Calculated properties

strontium azide (#97) was studied in HSE06, where its calculated band gap Eg equals 5.22 eV.

Experimentally, Ge2Sb2Se3Te2 (alloy, R-3m) has a band gap of 0.7 eV (film, FTIR reflectance and ellipsometry). Within HSE06 with spin-orbit coupling, Ge2Sb2Se3Te2 (#164) is found to have a calculated band gap Eg of 0.26 eV.

Within an optimally tuned hybrid, beryllium fluoride (#227) is found to have a calculated band gap Eg of 14.45 eV.

Cl4N2ZnZr2 (#166) was studied in r2SCAN+rVV10, where its modulus of rigidity (G) equals 21 GPa and its modulus of elasticity in tension equals 54 GPa.